{"compound": "BaHgAsF", "space_group": "P4/nmm", "system": "(100) surface, 6.7 Å film", "method": "HSE06", "theoretical direct gap Eg,dir [eV]": 1.183}
{"compound": "Ge", "space_group": "P42/mnm", "system": "(001) surface, 10.0 Å film, hydrogen-capped", "method": "HSE06", "theoretical direct gap Eg,dir [eV]": 2.361, "surface formation energy with respect to the bulk and H₂ molecules [J/m2]": 0.119}
{"compound": "(112̄0)-oriented In₄PAsSb₂ surface", "space_group": "No. 156", "system": "11.0 Å film", "method": "r2SCAN+rVV10", "theoretical direct gap Eg,dir [eV]": 0.954}
{"compound": "Sc2TiO5", "space_group": "Cmcm", "system": "(001) surface, 10.0 Å film", "method": "HSE06", "theoretical direct gap Eg,dir [eV]": 5.463}
{"compound": "Cs₂HOCl", "system": "film, in (010) orientation,, about 9 Å thick (on the ordered crystal's own axes), with Tl for the outermost Cs", "method": "HSE06", "theoretical direct gap Eg,dir [eV]": 4.670}
{"compound": "LuSbI₆", "space_group": "No. 5", "system": "2D sheet, 2 layers", "method": "HSE06+D3", "theoretical direct gap Eg,dir [eV]": 3.339}
{"compound": "(110)-oriented zircon-type scandium arsenate surface", "system": "9.5 Å film", "method": "HSE06", "theoretical direct gap Eg,dir [eV]": 5.320}
{"compound": "(010)-oriented magnesium telluride surface", "space_group": "No. 59", "system": "21.0 Å film", "experimental value": "bulk MgTe (F-43m): band gap 3.5 eV (quoted in the Experimental column of Table 1)", "method": "LDA", "theoretical direct gap Eg,dir [eV]": 2.219}